Simulation summary

We ran r²SCAN+rVV10 on pavonite (AgBi₃S₅) and found that its net magnetic moment μ is 0.00 μ_B/atom.
We ran r²SCAN+U on monoclinic manganese iron fluoride (MnFeF₆) in C2 and found that its net magnetic moment μ is 0.00 μ_B/atom.
We ran DFT (r2SCAN) on triclinic Sm₃(BO₃)S₃ in P1̄ and found that its formation enthalpy is -2.87 eV atom⁻¹.
When trigonal Ba₂H₃I in P3̄m1 is calculated with hybrid DFT (HSE06), the net magnetic moment μ is 0.00 μ_B/atom.
We ran DFT (r2SCAN) on orthorhombic scandium iron silicide (ScFe₂Si₂) in Pbcm (ISPIN = 1) and found that its modulus of elasticity in shear is 89 GPa and its E-modulus is 231 GPa.
We ran DFT (r2SCAN) on Cs2NaFeF6 in Fm-3m and found that its largest local moment is 4.04 μ_B, its magnetization is 0.00 T and its energy gain of the FM state over the most stable alternative spin configuration is -1 meV per magnetic atom.
When monoclinic Cd(OH)₂·4H₂O in C2 is calculated with r²SCAN+rVV10, the formation enthalpy is -1.07 eV atom⁻¹.
When Heusler ScNi₂Sn is calculated with BEEF-vdW, the atomic volume is 15.6 Å³/atom. As measured, ScNi2Sn (Fm-3m) has a volume of 15.10 Å³/atom (diffraction).
When Cs2Co2O5 in R-3 is calculated with DFT (r2SCAN), the ρ_calc is 3.74 g/cm³ and the cohesive energy of the solid is 4.11 eV atom⁻¹.
When K2CrF4 in I4/mmm is calculated with DFT (r2SCAN), the formation enthalpy is -2.88 eV atom⁻¹.
When orthorhombic silver bismuth sulfide (AgBiS₂) in Pnnm is calculated with hybrid DFT (HSE06), the computed band gap is 0.79 eV. In experiments on AgBiS2 (alloy, Fm-3m), the band gap is 0.98 eV (295 K, UV-Vis-NIR absorption).
We ran hybrid DFT (HSE06) on Mg2NbN3 in C2/m and found that its computed minimum vertical gap between the valence and conduction bands is 2.23 eV, its ρ_calc is 4.92 g/cm³ and its E_hull (compound itself excluded from the hull) is 18 meV/atom.
We ran DFT (r2SCAN) on Li2Ni3Si in P63/mmc and found that its net magnetic moment μ is 0.00 μ_B/atom.
When matlockite-type SrClF is calculated with PBE0, the atomic volume is 20.0 Å³/atom. In the lab, SrClF (P4/nmm) shows a volume of 19.74 Å³/atom (diffraction).
We ran r²SCAN+U on tetragonal iron oxide (FeO) in P4₂/m and found that its ρ_calc is 3.56 g/cm³ and its E_hull (compound itself excluded from the hull) is 154 meV/atom. Measurements on FeO (wüstite, Fm-3m) find a density of 5.7 g/cm³.
When trigonal CsRbGeF₆ in P3m1 is calculated with PBEsol, quasi-harmonic to first order, the αL (directional mean, 300 K, PBEsol) is 42.8 ppm/°C, the Grüneisen γ (PBEsol, 300 K) is 0.71 and the thermal pressure coefficient αK_T at 300 K (PBEsol) is 1.45 MPa/K.